First-principles data

| Crystal | Space group | System | measured | Functional | Remark | Result |
|---|---|---|---|---|---|---|
| beta-InSe | P63/mmc | -0.5% uniaxial strain along [11-20] | unstrained InSe (P63/mmc): highest zone-centre phonon 227 cm⁻¹ (micro-Raman at room temperature) | DFT-LDA | without LO-TO splitting | highest zone-center phonon 232 cm-1 |
| TiSnSe2Te2 | C2/m | - | - | PET-MAD-S 1.6 (machine-learned potential) | doubtful: it relaxed to a cell whose proportions differ from the given one's by over 8% | volume 29.3 Å³/atom |
| HfNb2Al | P4/mmm | - | - | optB88-vdW | - | density of states within about 0.2 eV of the Fermi level 0.985 states/eV per atom; mean Fermi velocity 3.034 10⁵ m/s |
| SrCdSbH | P3m1 | - | - | MACE-MPA-0 (machine-learned potential) | - | elastic constant C44 29.19 GPa; Poisson's ratio (Hill average) 0.251; longitudinal speed of sound in a polycrystal 3.523 km/s; transverse speed of sound in a polycrystal 2.032 km/s; elastic Debye temperature 232.5 K |
| BiSbNb2O8 | I-4 | - | - | r2SCAN+D3(BJ)-ATM | - | volume 12.9 Å³/atom |
| Ca2Cu3 | P-3m1 | - | - | MS1 | - | volume 23.8 Å³/atom |
| CsTiO6I | P312 | - | - | r2SCAN+D3(BJ) | - | static dielectric constant 9.3 |
| WMo3C4 | Pmm2 | - | - | MACE-MPA-0 (machine-learned potential) | - | bulk modulus 392 GPa |
| CsKRb2Li4Te4 | I4mm | - | - | rev-vdW-DF2 | - | formation energy -1.10 eV/atom |
| HfNbAsP | P63mc | - | - | DFT (PBEsol) | - | formation energy -1.01 eV/atom |
| FeRhAl2 | P4/mmm | - | - | MACE-MPA-0 (machine-learned potential) | - | elastic constant C44 131.3 GPa; Poisson's ratio (Hill average) 0.248; longitudinal speed of sound in a polycrystal 7.076 km/s; transverse speed of sound in a polycrystal 4.096 km/s; elastic Debye temperature 582.2 K |
| InAlPAs | Pmm2 | - | - | r2SCAN+D4 | - | formation energy -0.51 eV/atom |
| In5N2PAs2 | R3m | +2.4% biaxial strain in the (0001) plane | - | r2SCAN meta-GGA | - | density of states within about 0.2 eV of the Fermi level 0.074 states/eV per atom; energy relative to the unstrained cell 10.42 meV/atom; mean in-plane stress, positive in tension 3.010 GPa |
| Zn2Hg3Te5 | I-4m2 | - | - | HLE16 | - | hole mass (harmonic mean over directions) 0.142 m_e |
| TiRu2Al3 | P4/mmm | on the lattice of TiCo2Al3 | - | OFR2 | - | calculated band gap 0.00 eV |
| VZnAl2 | I-4m2 | - | - | HSE06 hybrid DFT | - | bulk modulus 125 GPa |